DFT results

With Stillinger-Weber (force field), we obtain for CdZnSe2 (P63mc) (-3% biaxial strain in the (0001) plane) a cell volume per atom of 24.1 Å³ per atom.
Calculations on Hf₂ZrSe₄Te₂ (C2/m, monoclinic) with PBEsol yield a DOS within ~0.2 eV of E_F of 0.192 states/eV per atom.
With r2SCAN, we obtain for niobium phosphide (Fm3̄m, cubic) a DOS within ~0.2 eV of E_F of 0.695 states/eV per atom, an average electron speed at the Fermi level of 7.372 10⁵ m/s, a shear modulus (VRH average) of 88.95 GPa, a polycrystalline Young's modulus (Hill) of 228.6 GPa, an elastic modulus C11 of 417.0 GPa and an elastic modulus C12 of 57.33 GPa.
In experiments on unstrained Al2Au (Fm-3m), the volume is 18.00 Å³/atom (diffraction). Calculations on Al₂Au (I4/mcm, tetragonal) ((110) plane strained biaxially by +1.5%) with PET-OMAD-S (machine-learned potential) yield a cell volume per atom of 17.3 Å³ per atom.
Calculations on In₂ScGaO₆ (P6̄m2, hexagonal) with r2SCAN yield a cell volume per atom of 12.2 Å³ per atom.
With PBEsol, we obtain for NbVP₂ (Imm2, orthorhombic) ((001) plane strained biaxially by -1.5%) a calculated band gap of 0.00 eV.
With PBE0@PBE, we obtain for K2SbNbO6 (Pmm2) a calculated band gap of 3.06 eV.
When Cs2AgInCl6 (Fm-3m) at ambient pressure is measured, the highest zone-centre phonon is 298 cm⁻¹ (powder, Raman spectroscopy). Calculations on cesium silver indium chloride double perovskite (P = 1.5 GPa) with PBE (remark: without LO-TO splitting) yield a highest phonon wavenumber at q = 0 (without LO–TO splitting) of 276 cm⁻¹.
Calculations on Mg₄VN₄ (P4̄3m, cubic) ((110) plane strained biaxially by +1.2%) with PET-OMat-S (machine-learned potential) yield a ΔE vs. the undeformed cell of 2.779 meV/atom and a mean in-plane stress σ_∥ (positive = tensile) of 2.937 GPa.
With PBE, we obtain for Zr₃Si₃N₈ (P31c, trigonal) (remark: doubtful: it includes the strain energy of another functional's geometry) a ΔE_f of -1.15 eV per atom.
When Sb (phase not stated) is measured, the density is 6.691 g/cm³ (298 K, compressed). Calculations on bcc antimony with PBE+D3(BJ) yield a crystal density of 7.859 g/cc, an average nearest-neighbor distance ⟨d_NN⟩ of 3.221 Å, a length of lattice vector a of 3.719 Å and a minimum pair distance r_min around Sb sites of 3.221 Å.
With PBE+D3(BJ), we obtain for WMoTe₄ (P2₁/m, monoclinic) (+1.5% [100] uniaxial strain) a cell volume per atom of 24.6 Å³ per atom.
With HSE06, we obtain for elpasolite Cs₂NaSbCl₆ a calculated band gap of 3.89 eV.
Calculations on Ti₃Hf (P6₃/mmc, hexagonal) with LDA yield a cell volume per atom of 17.3 Å³ per atom.
Calculations on BaMnSn₂ (I4/mmm, tetragonal) with r2SCAN yield a cell volume per atom of 31.5 Å³ per atom.
With HSE03, we obtain for TlIn₂P₃ (I4̄m2, tetragonal) a calculated direct band gap of 0.365 eV.